Calculated properties

Task: estimate the MACE-MPA-0 (machine-learned potential) result for tantalum vanadium nitride (Ta₅V₃N₈) in Fmm2 (remark: without LO-TO splitting).
Answer: highest Γ-point phonon frequency 538 cm-1

Measurements on Cd0.5Zn0.5S0.5Se0.5 (wurtzite, P63mc) find a band gap of 2.43 eV (film, 300 K, optical transmission).
Q: What does HSE06@PBE give for ordered Cd₀.₅Zn₀.₅S₀.₅Se₀.₅ in Pmm2 (at p = 1 GPa)?
A: The calculated lowest direct band-gap energy E_dir is 1.983 eV.

Task: estimate the MACE-MPA-0 (machine-learned potential) result for cadmium hafnium phosphide (CdHfP₂) in R3m (at p = 1 GPa) (remark: doubtful: it relaxed to a cell whose proportions differ from the given one's by over 8%).
Answer: volume per atom 25.7 A^3/atom

Experiment gives unstrained Mo0.5W0.5S2 (alloy, P63/mmc) a smallest direct gap of 1.86 eV (300 K, A exciton transition energy, exciton binding not added).
Task: estimate the LDA result for ordered Mo₀.₅W₀.₅S₂ in P-6m2 (+1.6% isotropic strain within the (0001) plane).
Answer: calculated lowest direct band-gap energy E_dir 1.329 eV